Simulation summary

Ag2AuCl3 (P-3m1); DFT-PBE; calculated band gap: 0.0 eV
rhombohedral ordered Al₁.₅Ga₀.₅O₃ (R3, no. 146), (0001) in-plane biaxial strain of +2%, no out-of-plane cell relaxation; HSE06@PBE; calculated band gap: 6.1 eV; vs experimental value: Al1.5Ga0.5O3 (alloy, R-3c): band gap 7.88 eV (film, XPS energy-loss onset)
trigonal Cd1 Mn3 Se4 (P3m1, no. 156), under biaxial strain of +1.6% in the (0001) plane; PBE0; calculated band gap: 2.3 eV
Se1 Sn1 Te1, 2D slab; DFT-r2SCAN; calculated band gap: 0.4 eV
cubic Mo1 Re1 (Pm-3m, no. 221); DFT-r2SCAN; calculated band gap: 0.0 eV; vs experimental value: Mo1 Re1 (phase not stated): band gap 0 eV (a metal, no gap)
orthorhombic Al2 Ta1 Ti1 (Pmmm, no. 47), at 6 gigapascals; r2SCAN+rVV10; calculated band gap: 0.0 eV
orthorhombic Fe1 I1 P1 (Pmn2₁, no. 31), uniaxial [010] strain of -2%; GW (G0W0 from PBE); calculated band gap: 0.7 eV
rhombohedral Cd1 P2 S6 Sn1 (R-3, no. 148), R-3 ordered phase, 100% dissimilar pairs; SCAN; calculated band gap: 1.7 eV